Within DFT (PBEsol), orthorhombic ZnGeN2 (+3% biaxial strain in (001), no Poisson relaxation) (remark: doubtful) is found to have a strain energy of 25.27 meV/atom. GaBP2 (P3m1) (+2% biaxial strain in (0001), no Poisson relaxation) was studied in DFT-LDA, where its lowest Γ-point phonon frequency excluding acoustic modes (imaginary reported as negative) equals 121.6 cm⁻¹. CaMg2N2 (P-3m1) was studied in r2SCAN+D4, where its bulk elastic modulus equals 112 GPa. Within r2SCAN meta-GGA, YCd (Pm-3m) (on the lattice of TmCd) is found to have an electronic density of states near the Fermi level (within about 0.2 eV) of 0.856 states/eV per atom and an average vF of 4.231 10⁵ m/s. Within DFT (PBE), CdHg4S5 (I-4m2) (remark: doubtful) is found to have a Hill shear modulus of 15.49 GPa, a Young's modulus E in the Hill approximation of 42.20 GPa, an elastic stiffness coefficient c11 of 77.97 GPa, an elastic stiffness coefficient c12 of 29.94 GPa, an elastic stiffness coefficient c13 of 45.34 GPa and an elastic stiffness coefficient c33 of 61.49 GPa. Within PET-MAD-S 1.6 (machine-learned potential), a sheet of Al2SeS is found to have a lowest Γ-point phonon frequency excluding acoustic modes (imaginary reported as negative) of 75.55 cm⁻¹. Within DFT (PBEsol), OsRuB4 (Pmm2) ((001) plane strained biaxially by -2%) is found to have an electronic density of states near the Fermi level (within about 0.2 eV) of 0.212 states/eV per atom, a strain energy of 16.16 meV/atom and a mean in-plane normal stress in the tension-positive convention of -14.99 GPa. Within DFT (PBEsol), Cu2AuIn2 (P3m1) (on the lattice of Ni2AuIn2) is found to have an electronic density of states near the Fermi level (within about 0.2 eV) of 0.242 states/eV per atom. Ruddlesden-Popper Sr2SnO4 (I4/mmm) ((110) plane strained biaxially by -1.6%) was studied in r2SCAN meta-GGA, where its strain energy equals 6.426 meV/atom and its mean in-plane normal stress in the tension-positive convention equals -4.181 GPa. Within revPBE, WMoSe4 (P-6m2) (at p = 4 GPa) is found to have a calculated direct gap Eg,dir of 1.375 eV. Experimentally, WMoSe4 (alloy, P63/mmc) at ambient pressure has a smallest direct gap of 1.6 eV (80 K, reflectance). Sc3InN4 (P4/mmm) was studied in GW (G0W0 from PBE), where its calculated energy band gap equals 1.22 eV. Na3Sb (Pmm2) (on the lattice of Ag3Sb) was studied in DFT (PBE), where its average nearest-neighbor distance equals 2.966 Å and its average distance from the Na site to its 12 nearest neighbors equals 3.067 Å. Within PBE+U, Ni4SbB3O10 (Cm) is found to have an enthalpy of formation of -1.92 eV atom⁻¹. BaPbTi2O6 (Fm-3m) was studied in DFT (PBEsol), where its calculated energy band gap equals 1.83 eV. Within r2SCAN meta-GGA, In4NAsSb2 (R3m) (remark: doubtful: it includes the strain energy of another functional's geometry) is found to have an enthalpy of formation of 0.03 eV atom⁻¹. Within DFT (PBEsol), Cu2ZnSnS4 (I-42m) is found to have an enthalpy of formation of -0.49 eV atom⁻¹. As measured, Cu2ZnSnS4 (I-4) has a formation enthalpy of -467.6 kJ/mol, or -0.6058 eV/atom. Mo3VS8 (Pmm2) was studied in r2SCAN meta-GGA, where its electronic density of states near the Fermi level (within about 0.4 eV) equals 0.229 states/eV per atom. Y2Sc3GaN6 (C2/m) was studied in r2SCAN meta-GGA, where its calculated direct gap Eg,dir equals 1.686 eV. Within DFT (PBEsol), TaNb2N3 (Cm) (under uniaxial strain of +1.5% in the [010] direction) is found to have a lattice parameter a of 7.626 Å, a b of 2.974 Å, a unit cell dimension c of 5.804 Å, a theoretical density of 10.54 g/cm³, an average nearest-neighbor distance of 2.208 Å and a shortest Ta–neighbor distance in the first coordination shell of 2.199 Å. Within MACE-MPA-0 (machine-learned potential), HfTiB4 (P6/mmm) (uniaxially strained by +3.6% along [0001], zero transverse strain) is found to have a strain energy of 17.86 meV/atom and a longitudinal stress in uniaxial tension (+) or compression (−) of 16.08 GPa. Within rev-vdW-DF2, AlB4N4P (Cm) is found to have a calculated energy band gap of 0.53 eV. KInP2S7 (C2) (-3% biaxial strain in the (010) plane) was studied in DFT (PBEsol), where its calculated energy band gap equals 2.05 eV. HfZrCN (P2/m) (-1.5% uniaxial strain along [001]) was studied in optB86b-vdW, where its electronic density of states near the Fermi level (within about 0.2 eV) equals 0.253 states/eV per atom, its strain energy equals 4.037 meV/atom and its longitudinal stress in uniaxial tension (+) or compression (−) equals -6.653 GPa. Within DFT (PBE), ZrTa2C3 (C2/c) is found to have an electronic density of states near the Fermi level (within about 0.4 eV) of 0.290 states/eV per atom and a ΔE relative to the Immm configuration of 0.215 meV/atom. rock-salt NaBr ((111) plane strained biaxially by -1.5%) was studied in r2SCAN+D3(BJ), where its strain energy equals 1.528 meV/atom and its mean in-plane normal stress in the tension-positive convention equals -0.656 GPa. A sheet of Hf2ZrS6 was studied in DFT (PBE), where its calculated direct gap Eg,dir equals 1.222 eV. Ba2Sn (Pnma) was studied in MACE-MPA-0 (machine-learned potential), where its average volume per atom equals 43.4 Å3/atom. GaAl2N3 (P3m1) ((0001) plane strained biaxially by -0.5%) was studied in DFT (PBE), where its average volume per atom equals 10.9 Å3/atom. Na3In (I4/mmm) (at p = 6 GPa) was studied in r2SCAN meta-GGA, where its calculated energy band gap equals 0.00 eV. Within MACE-MPA-0 (machine-learned potential), InAlSb2 (R3m) (at p = 1 GPa) is found to have a lowest Γ-point phonon frequency excluding acoustic modes (imaginary reported as negative) of 38.98 cm⁻¹. Within DFT (PBE), Sr2HfSnO6 (C2/m) ((001) plane strained biaxially by +2%) is found to have a calculated energy band gap of 3.55 eV. Ni3Fe (Pmmn) was studied in DFT (PBEsol), where its theoretical density equals 9.111 g/cm³, its average nearest-neighbor distance equals 2.450 Å, its lattice parameter a equals 3.996 Å, its b equals 4.936 Å, its unit cell dimension c equals 4.286 Å and its min. NN distance for Ni equals 2.447 Å.